Formula; Space group; Method; Remark; Calculated electronic band gap [eV]; experimental value
LiCo(CO₃)₂·4H₂O; No. 9; r2SCAN+U+rVV10; -; 3.35; -
Al₃NiRh₂; No. 123; r²SCAN; -; 0.00; -
CsYMnSe3; Cmcm; HSE06; -; 2.99; -
LiBrO4·3H2O; P63mc; HSE06; -; 5.60; -
Al₇Ni₂Sr₃; No. 166; r²SCAN; -; 0.00; -
Li₆Np₂O₇; No. 2; HSE06; -; 3.42; -
Co₂Pd; No. 227; HSE06; -; 0.00; -
PdS₅Ta₂; No. 63; HSE06; -; 0.52; -
Na₃Sc₃Te₈U; No. 166; r2SCAN+rVV10; -; 0.37; -
Br₆Cl₂CoNa₆; No. 166; HSE06; -; 3.96; -
Au₆Mg₅Y; No. 10; r²SCAN; -; 0.00; -
TlBiMnBr6; P-31c; HSE06; -; 3.67; -
Ag₂BaSSe₃Si; No. 8; HSE06; -; 1.40; -
Ac4CoBr5; Immm; HSE06; -; 0.00; -
In₂Se₄Yb; No. 66; HSE06; -; 1.41; -
silver metaborate; No. 122; HSE06; -; 2.88; -
Pt₂Sb₂Sr; No. 12; HSE06; -; 0.00; Pt2Sb2Sr (phase not stated): band gap = 0 eV (a metal, no gap)
Cl₅NiTl₂; No. 123; r2SCAN+U+rVV10; -; 0.30; -
Ag₂CdCl₆Na₂; No. 12; HSE06; -; 3.78; -
CuPt₄S₈; No. 166; r²SCAN; -; 0.00; -
CsSc(SeO3)2; Pnma; HSE06; -; 5.86; optical gap = 5.2 eV (298 K, UV-vis diffuse reflectance)
IrAsBr2; P3m1; HSE06; -; 2.26; -
Cu₃Sb₄Tb₃; No. 220; r²SCAN; 4f levels left out; 0.41; -
Al₂O₆SrTi; No. 15; HSE06; -; 5.80; -
MgZnW2N4; P-3m1; r²SCAN; -; 0.77; -
Pd₃PtSe₈; No. 166; HSE06; -; 0.00; -
MnO₆Pt₂; No. 162; HSE06; -; 1.15; -
Ba₂Nb₃O₁₂W; No. 166; HSE06; -; 1.26; -
NaMgMn2O4; P-1; r2SCAN+U; -; 1.50; -
Ti3Fe20B6; Fm-3m; r²SCAN; -; 0.00; -
LiMn2(PO4)2·2H2O; P1; HSE06; -; 2.30; -
C₁₁H₁₂ClF₃N₂O₂RuS; No. 2; r2SCAN+rVV10; -; 2.84; -